Ti<sub>3</sub>N [Cmmm] by r2SCAN -> volume 13.7 Å³ per atom
Al<sub>7</sub>C [P2<sub>1</sub>/c] by r2SCAN -> volume 15.0 Å³ per atom
Ca<sub>5</sub>La<sub>2</sub>Mn<sub>8</sub>O<sub>24</sub> [Pm] by r2SCAN+U -> volume 10.7 Å³ per atom
Cu<sub>4</sub>Si<sub>3</sub> [R-3m] by r2SCAN -> volume 14.3 Å³ per atom
TaNbSi<sub>2</sub>N<sub>6</sub> [C2/c] by r2SCAN -> volume 10.7 Å³ per atom
PdCu<sub>2</sub>Sb<sub>2</sub> [P2<sub>1</sub>/m] by r2SCAN+rVV10 -> volume 18.6 Å³ per atom
Ti<sub>2</sub>VTeSe<sub>4</sub> [P-1] by r2SCAN+rVV10 -> volume 21.7 Å³ per atom
Ge<sub>2</sub>SeS [R3m] by rev-vdW-DF2 -> volume 21.8 Å³ per atom
SrHf<sub>2</sub>O<sub>5</sub> [P2<sub>1</sub>] by r2SCAN -> volume 13.8 Å³ per atom
Ru<sub>2</sub>IrO<sub>5</sub> [Pmn2<sub>1</sub>] by r2SCAN -> volume 11.2 Å³ per atom
CoSbO<sub>2</sub>(PO<sub>4</sub>) [Fddd] by r2SCAN+U+rVV10 -> volume 11.4 Å³ per atom
K3CuSb2 [P21/c] by r2SCAN -> volume 35.9 Å³ per atom
Mn6WO12 [R-3] by HSE06 -> volume 10.3 Å³ per atom
Ba<sub>2</sub>Bi<sub>2</sub>OSe<sub>4</sub> [C2/m] by r2SCAN -> volume 31.1 Å³ per atom
TiGe2N4 [Fd-3m] by r2SCAN -> volume 10.3 Å³ per atom
Cu<sub>6</sub>Sn [P3] by r2SCAN -> volume 14.7 Å³ per atom
BaAl2Ge [C2/m] by r2SCAN -> volume 25.4 Å³ per atom
Mg3TeO6 [R3] by r2SCAN+rVV10 -> volume 10.5 Å³ per atom
Mg2RhH5 [P4/nmm] by r2SCAN -> volume 8.9 Å³ per atom
Co<sub>3</sub>NiSb<sub>4</sub> [P-3m1] by r2SCAN -> volume 16.8 Å³ per atom
GeIrF<sub>8</sub> [C2/c] by r2SCAN+rVV10 -> volume 12.1 Å³ per atom
Ag<sub>2</sub>BiGeO<sub>5</sub> [P4/nmm] by r2SCAN+rVV10 -> volume 14.6 Å³ per atom
NiRh<sub>4</sub>In<sub>3</sub> [Im-3m] by PBEsol -> volume 15.2 Å³ per atom
β-tellurium(IV) oxide by r2SCAN+rVV10 -> volume 15.2 Å³ per atom [observed: volume 15.36 Å³/atom (diffraction)]
IrWSe5 [P-1] by r2SCAN+rVV10 -> volume 21.5 Å³ per atom
SrInRhO<sub>4</sub> [P2<sub>1</sub>/m] by r2SCAN -> volume 14.3 Å³ per atom
spinel tritin tetranitride by r2SCANh -> volume 13.0 Å³ per atom
HfZn [Pm-3m] by r2SCAN -> volume 17.6 Å³ per atom
ScSi<sub>3</sub> [Cmcm] by r2SCAN -> volume 16.7 Å³ per atom
CaMnGeO<sub>5</sub> [C2/c] by r2SCAN -> volume 11.4 Å³ per atom
Sr<sub>2</sub>MgIn<sub>2</sub>N<sub>4</sub> [P2<sub>1</sub>/c] by r2SCAN -> volume 16.4 Å³ per atom
SrNbWTe5 [P1] by r2SCAN -> volume 30.8 Å³ per atom